First-principles data

crystal, symmetry, case, expt., theory, remark, result
CuCdAsBr, -, "sheet, in the unit cell of CuZnAsBr", -, PBEsol+SOC, -, density of states within about 0.2 eV of the Fermi level 0.239 states/eV per atom
Ta4NbC5, R-3m, "-3% uniaxial strain along [0001], other dimensions held", -, TPSS, -, density of states within about 0.2 eV of the Fermi level 0.343 states/eV per atom
TiSi, P6_3/mmc, -, -, DFT (PBEsol), -, density of states within about 0.2 eV of the Fermi level 0.266 states/eV per atom; energy relative to the Cmmm structure 560.8 meV/atom
CuPTe2, R3m, at 4 GPa, -, DFT (PBE), -, density of states within about 0.2 eV of the Fermi level 0.563 states/eV per atom; mean Fermi velocity 6.623 10⁵ m/s
Ga2SSe2, P3m1, pressure: 3 GPa, -, revPBE+D3(BJ), -, density of states within about 0.2 eV of the Fermi level 0.247 states/eV per atom
LaRhGa3, I4mm, -, -, rev-vdW-DF2, -, density of states within about 0.2 eV of the Fermi level 0.609 states/eV per atom
Ta2AsP, Imm2, "(001) in-plane biaxial strain of -3%, no out-of-plane cell relaxation", -, r2SCAN meta-GGA, -, "density of states within about 0.2 eV of the Fermi level 0.114 states/eV per atom; energy relative to the unstrained cell 50.84 meV/atom; mean in-plane stress, positive in tension -17.47 GPa"
SnGe5Si2, P3m1, uniaxially strained by -0.5% along [0001], -, DFT (PBEsol), -, density of states within about 0.2 eV of the Fermi level 0.095 states/eV per atom
GeSiCSn, Pmm2, pressure: 15 GPa, -, DFT (PBEsol), -, density of states within about 0.2 eV of the Fermi level 0.228 states/eV per atom; mean Fermi velocity 9.026 10⁵ m/s
In2GaSeS3, P3m1, -, -, rev-vdW-DF2, -, density of states within about 0.2 eV of the Fermi level 0.432 states/eV per atom
beta′-ZnAg, -, -, C11 = 101.9 GPa (ultrasonic pulse-echo data of Matsuo 1980), r2SCAN meta-GGA, -, density of states within about 0.2 eV of the Fermi level 0.233 states/eV per atom; mean Fermi velocity 14.70 10⁵ m/s; shear modulus (Hill average) 28.29 GPa; Young's modulus (Hill average) 78.10 GPa; elastic constant C11 118.3 GPa; elastic constant C12 104.0 GPa
MoReS4, -, sheet, -, RPBE, -, density of states within about 0.2 eV of the Fermi level 0.596 states/eV per atom
RuRhCo2, Cmmm, (001) plane strained biaxially by +1.6%, -, r²SCAN+rVV10, -, density of states within about 0.2 eV of the Fermi level 0.983 states/eV per atom; mean Fermi velocity 3.390 10⁵ m/s; spin polarisation near the Fermi level -21.69 %; largest spin moment on one atom 2.095 μB
NbWAsP3, Cm, (001) plane strained biaxially by +1.2%, -, r2SCAN meta-GGA, -, density of states within about 0.2 eV of the Fermi level 0.411 states/eV per atom
Ni3In2Bi2, C2/m, (100) plane strained biaxially by +4.5%, -, r²SCAN+rVV10, -, density of states within about 0.2 eV of the Fermi level 0.569 states/eV per atom
Zr2Nb2CrC5, R-3m, -, -, DFT (PBEsol), doubtful, density of states within about 0.2 eV of the Fermi level 0.614 states/eV per atom
FeNi3B2, Fmm2, uniaxially strained by +3% along [010], -, DFT-LDA, not the ground state, density of states within about 0.2 eV of the Fermi level 0.830 states/eV per atom; spin polarisation near the Fermi level -25.61 %; largest spin moment on one atom 1.589 μB
Ti2V2GeSi, P4mm, in the unit cell of Hf2V2GeSi, -, DFT (PBEsol), -, density of states within about 0.2 eV of the Fermi level 0.623 states/eV per atom
Li2Ca4ZnCd, R-3m, (0001) plane strained biaxially by +3%, -, DFT (PBEsol), -, "density of states within about 0.2 eV of the Fermi level 0.962 states/eV per atom; energy relative to the unstrained cell 7.070 meV/atom; mean in-plane stress, positive in tension 1.468 GPa"
Ag2CuSn, Pmm2, +2% biaxial strain in the (001) plane, -, DFT (PBEsol), "doubtful: the k-mesh, or the interpolation on it, may be too coarse", density of states within about 0.2 eV of the Fermi level 0.263 states/eV per atom
B1 LaS, -, -, -, r2SCAN meta-GGA, -, density of states within about 0.2 eV of the Fermi level 0.546 states/eV per atom; mean Fermi velocity 7.359 10⁵ m/s
MoIr, P-3m1, in the unit cell of RuIr, -, SCAN, -, density of states within about 0.2 eV of the Fermi level 0.759 states/eV per atom; mean Fermi velocity 5.073 10⁵ m/s
dhcp Al, -, -, -, PW91, -, density of states within about 0.2 eV of the Fermi level 0.406 states/eV per atom; mean Fermi velocity 13.01 10⁵ m/s
Ruddlesden-Popper Sr2MoO4, -, pressure: 2 GPa, -, LAK, -, density of states within about 0.2 eV of the Fermi level 0.321 states/eV per atom
NbZrSnO6, P3m1, -, -, WC, -, density of states within about 0.2 eV of the Fermi level 0.305 states/eV per atom
Pb4SiIBr3, P-43m, -, -, DFT-LDA, doubtful, density of states within about 0.2 eV of the Fermi level 0.355 states/eV per atom
SrAl2PbO6, P4/mmm, pressure: 2 GPa, -, DFT (PBE), -, density of states within about 0.2 eV of the Fermi level 0.500 states/eV per atom
MoReS2Se2, P-6m2, (0001) plane strained biaxially by -1.6%, -, PBE+D3(BJ), -, "density of states within about 0.2 eV of the Fermi level 0.311 states/eV per atom; energy relative to the unstrained cell 5.902 meV/atom; mean in-plane stress, positive in tension -3.605 GPa"
HfNbO4, P-4m2, -, -, WC, -, density of states within about 0.2 eV of the Fermi level 0.654 states/eV per atom
Cu6GaSn, Pmm2, -, -, WC, "doubtful: the k-mesh, or the interpolation on it, may be too coarse", density of states within about 0.2 eV of the Fermi level 0.282 states/eV per atom
Pd3Cu, I4/mmm, -, -, AM05, -, density of states within about 0.2 eV of the Fermi level 1.279 states/eV per atom; mean Fermi velocity 2.425 10⁵ m/s
Ti4ZnPbC2, P-6m2, -, -, revPBE, -, density of states within about 0.2 eV of the Fermi level 0.480 states/eV per atom